{"formula": "orthorhombic WNbB2", "sg": "Amm2, orthorhombic", "xc": "DFT (r2SCAN)", "electron-phonon coupling constant λ": 0.536, "electron mean free path at 300 K [nm]": 7.718}
{"formula": "Fr2AsCl5", "sg": "I4mm", "case": "+1.5% biaxial strain in the (001) plane, other dimensions held", "xc": "DFT (r2SCAN)", "computed Eg^dir [eV]": 3.707}
{"formula": "trigonal Cd2Cu2Ba3As4", "sg": "P-3m1, trigonal", "xc": "MACE-MPA-0 (machine-learned potential)", "Hill-averaged shear modulus GH [GPa]": 27.29, "polycrystalline Young's modulus (Hill) [GPa]": 69.05, "C11 [GPa]": 92.98, "C12 [GPa]": 33.51, "C13 [GPa]": 30.37, "C33 [GPa]": 70.94}
{"formula": "cubic CuIr7", "sg": "Fm-3m, cubic", "xc": "PET-OMat-S (machine-learned potential)", "E_f [eV/atom]": 0.1}
{"formula": "monoclinic Zn2Rb2OSeS", "sg": "Cm, monoclinic", "xc": "DFT (r2SCAN)", "electron band mass [m_e]": 0.26}
{"formula": "monoclinic RaS2", "sg": "C2/c, monoclinic", "xc": "hybrid DFT (HSE06)", "E_f [eV/atom]": -1.5}
{"formula": "cubic SnInSb", "sg": "F-43m, cubic", "xc": "PBEsol+D3", "remark": "without LO-TO splitting", "ω_max(Γ) [cm^-1]": 112}
{"formula": "hexagonal Sc2HfB6", "sg": "P6/mmm, hexagonal", "xc": "HSE12", "mean atomic volume [Å³/atom]": 10}
{"formula": "cubic Si3Ge", "sg": "Fm-3m, cubic", "xc": "DFT (r2SCAN)", "density [g/cc]": 4.189, "average nearest-neighbor distance ⟨dNN⟩ [Å]": 2.723, "lattice parameter a [Å]": 6.289, "mean distance between the silicon site and the 8 closest atoms [Å]": 2.723}
{"formula": "Sr2PdAuN", "sg": "P4/mmm", "case": "on the lattice of Sr2PdCuN", "xc": "DFT (r2SCAN)", "DOS within ~0.2 eV of EF [states/eV per atom]": 0.289, "polarization-averaged intraband plasma energy [eV]": 2.770, "bare in-plane plasma frequency ωp,ab [eV]": 2.249, "intraband plasma frequency ωp (E ∥ c) [eV]": 3.593, "mean ρ0 × λ over crystal directions [10⁻¹⁶ Ω m²]": 34.51, "bulk resistivity × MFP, basal plane [10⁻¹⁶ Ω m²]": 53.44}
{"formula": "MgO", "case": "under uniaxial strain of -0.8% in the [110] direction", "xc": "hybrid DFT (HSE06)", "computed energy gap [eV]": 6.6, "experiment": "unstrained MgO (Fm-3m): band gap 7.8 eV"}
{"formula": "monoclinic Hf3SrBaSe8", "sg": "Cm, monoclinic", "xc": "DFT (r2SCAN)", "E_f [eV/atom]": -1.8}
{"formula": "hexagonal ZnZrHf", "sg": "P6_3/mmc, hexagonal", "xc": "DFT-PBEsol", "bulk modulus K [GPa]": 111}
{"formula": "cubic Nb3Sb", "sg": "Pm-3n, cubic", "case": "(110)-plane biaxial strain: -1.2%", "xc": "DFT (r2SCAN)", "mean atomic volume [Å³/atom]": 18, "experiment": "unstrained Nb3Sb (Pm-3n): volume 18.24 Å³/atom (diffraction)"}
{"formula": "monoclinic Cd4ZnBeTe6", "sg": "Cm, monoclinic", "xc": "DFT (r2SCAN)", "density [g/cc]": 5.647, "average nearest-neighbor distance ⟨dNN⟩ [Å]": 2.632, "lattice parameter a [Å]": 7.739, "cell parameter along the b axis [Å]": 13.39, "lattice parameter c [Å]": 7.316, "angle β between the conventional lattice vectors a and c [deg]": 90.03}
{"formula": "cubic AuSc2Ag", "sg": "Fm-3m, cubic", "case": "cell parameters taken from MgSc2Au", "xc": "DFT (LDA)", "DOS within ~0.2 eV of EF [states/eV per atom]": 0.829, "Fermi-surface average of vF [10⁵ m/s]": 3.924}